As measured, HfGeO4 (I41/a) has a volume of 10.34 Å³/atom (diffraction). According to r²SCAN, tetragonal hafnium germanate in I4_1/amd has an average volume per atom of 11.6 Å³ per atom.
At the r²SCAN level, monoclinic lithium titanium oxide Li3Ti4O8 in Cm shows an average volume per atom of 9.2 Å³ per atom.
According to r²SCAN, Sc2TcAl in Fm-3m has an average volume per atom of 18.0 Å³ per atom.
At the r²SCAN level, orthorhombic Lu2O2(O2) in Fmmm shows an average volume per atom of 16.0 Å³ per atom.